PBEsol gives the Sb<sub>Bi</sub> defect in a sheet of BiZnMg (1 of 8 replaced) an electronic density of states near the Fermi level (within about 0.4 eV) of 0.231 states/eV per atom.
PBEsol predicts that the (001) surface of AuCu [I41/amd] (12.0 Å film) has a workfunction of 4.93 eV.
HSE06 gives TiCo2Al [Imm2] an electronic density of states near the Fermi level (within about 0.2 eV) of 0.405 states/eV per atom and a mean magnitude of the group velocity on the Fermi surface of 4.229 10⁵ m/s.
HSE06 predicts that the (110) surface of Fe2CoAl [F-43m] (8.0 Å film) (remark: doubtful) has a workfunction of 4.90 eV.
PBEsol gives the V<sub>Ag</sub><sup>0</sup> defect (5-fold site) in Ag<sub>4</sub>Sr [I4/mmm, No. 139] (calculated in a cell of 25 atoms) an electronic density of states near the Fermi level (within about 0.4 eV) of 0.362 states/eV per atom.
r2SCAN+SOC predicts that Ag<sub>2</sub>BaGe<sub>2</sub> [I4/mmm, No. 139] has an electronic density of states near the Fermi level (within about 0.4 eV) of 0.354 states/eV per atom.
PBEsol+DMFT predicts that GaNi<sub>5</sub>As [P4/mmm, No. 123] has a calculated bandgap of 0.00 eV.
SevenNet-0 (machine-learned potential) predicts that CaRbCO<sub>3</sub>F [P-6m2, No. 187] has an incompressibility of 48 GPa.
r2SCAN+D3(BJ) predicts that a freestanding sheet of HfSe<sub>2</sub> [R-3m, No. 166] (thickness 1 layer) has a calculated E<sub>g</sub>^dir of 1.814 eV. In the lab, bulk HfSe2 (1T, P-3m1) shows a smallest direct gap of 2.02 eV (reflectivity).
MS-PBEl predicts that a freestanding sheet of MoWS<sub>4</sub> [Pc, No. 7] (thickness 1 layer) has an average electron effective mass of 0.38 m0.
HISS predicts that the Ge<sub>P</sub> defect in H<sub>2</sub>MnPCO<sub>6</sub> [C2/m, No. 12] (1 of 4 replaced) has a calculated widest DOS gap near the Fermi level E<sub>F</sub> of 3.835 eV, a calculated E<sub>gap</sub> (HOMO-LUMO) of 0.000 eV, a net spin magnetic moment per cell of 19 Bohr magnetons and a highest spin magnetic moment among all atomic sites of 4.489 Bohr magnetons.
HSE06 gives VNaCs<sub>2</sub>I<sub>6</sub> [P-3m1, No. 164] a highest spin magnetic moment among all atomic sites of 2.017 Bohr magnetons.
r2SCAN gives the Sc<sub>Zn</sub> defect in chalcopyrite SnZnAs<sub>2</sub> (doped with 10% scandium) an a-axis length of 5.903 Å, a unit-cell parameter c of 11.86 Å, a mean distance between the dopant and its 4 nearest neighbours of 2.632 Å and an atomic volume change ΔΩ/Ω<sub>0</sub> of 2.106 %.
vdW-DF2 gives Al substituting for Ni in ZrNi2Si2 [I4/mmm] (1 in 10) (remark: doubtful: it includes the strain energy of another functional's geometry) a ΔE<sub>sub</sub> of 0.67 eV.
MS1 predicts that Sn7Ge2Si5 [Imm2] has an electronic density of states near the Fermi level (within about 0.4 eV) of 0.089 states/eV per atom.
HSE06 gives AuPd<sub>4</sub>Ca<sub>5</sub> (101) [P4/mmm, No. 123] (13.7-Å-thick slab) a calculated bandgap of 0.00 eV.
r2SCAN+D3(BJ) predicts that a freestanding sheet of Hf<sub>3</sub>S<sub>2</sub>SeTe<sub>3</sub> [P31m, No. 157] (thickness 1 layer) has an ionisation energy of 4.89 eV.
r2SCAN gives NiPt<sub>3</sub>Fe<sub>4</sub> (110) [P4/mmm, No. 123] (3.8-Å-thick slab) a workfunction of 4.85 eV.
r2SCAN predicts that a sheet of SiBiTe3 has an electron affinity χ of 3.86 eV.
r2SCAN+SOC gives Ba4Ga2O [P21/m] an electronic density of states near the Fermi level (within about 0.4 eV) of 0.709 states/eV per atom.
PBEsol predicts that the V<sub>P</sub><sup>0</sup> defect in AgKRbP [P2<sub>1</sub>/m, No. 11] (calculated in a cell of 32 atoms) (remark: doubtful) has a net spin magnetic moment per cell of 0.249 Bohr magnetons and a highest spin magnetic moment among all atomic sites of 0.010 Bohr magnetons.
PBEsol predicts that SrO<sub>3</sub> [Aea2, No. 41] has a formation energy of -1.47 eV atom⁻¹.
HISS gives Pt2NiCuAl6 [P3m1] a calculated bandgap of 0.00 eV.
PBEsol gives the Na<sub>Li</sub> defect (site 2 of 2) in defect antifluorite CoLi<sub>6</sub>O<sub>4</sub> (1 of 24 replaced) a net spin magnetic moment per cell of 12 Bohr magnetons and a highest spin magnetic moment among all atomic sites of 2.331 Bohr magnetons.
r2SCAN gives BeCd3Te4 [I-42m] an elastic constant C<sub>44</sub> of 24.49 GPa, a Hill-averaged Poisson ratio of 0.319, a polycrystalline longitudinal elastic wave velocity v<sub>l</sub> of 3.509 km s⁻¹, a transverse sound velocity v<sub>t</sub> of the polycrystalline aggregate of 1.809 km s⁻¹ and a θ<sub>D</sub> from the mean sound velocity of 190.8 K.
LDA gives Ba2SrCl6 [P-62m] a formation energy of -2.79 eV atom⁻¹.
LDA gives the (110) surface of ZrNi5Al4 [P4/mmm] (8.2 Å film) an electronic density of states near the Fermi level (within about 0.2 eV) of 0.676 states/eV per atom.
PBEsol gives Rh<sub>2</sub>Ta (001) [Cmcm, No. 63] (3.9-Å-thick slab) an electronic density of states near the Fermi level (within about 0.2 eV) of 0.998 states/eV per atom.
HISS predicts that Zn<sub>3</sub>Mg<sub>2</sub>SSe<sub>4</sub> (11-20) [R3m, No. 160] (4.0-Å-thick slab) has a calculated bandgap of 3.79 eV.
r2SCAN gives Al<sub>5</sub>CuPtAg [Cmcm, No. 63] a formation energy of -0.24 eV atom⁻¹.
r2SCAN+rVV10 predicts that Ru<sub>3</sub>WTi<sub>4</sub> (110) [P4/mmm, No. 123] (8.6-Å-thick slab) has an electronic density of states near the Fermi level (within about 0.2 eV) of 0.872 states/eV per atom.
r2SCAN gives Cu<sub>2</sub>ScMg [P6<sub>3</sub>/mmc, No. 194] a formation energy of -0.19 eV atom⁻¹.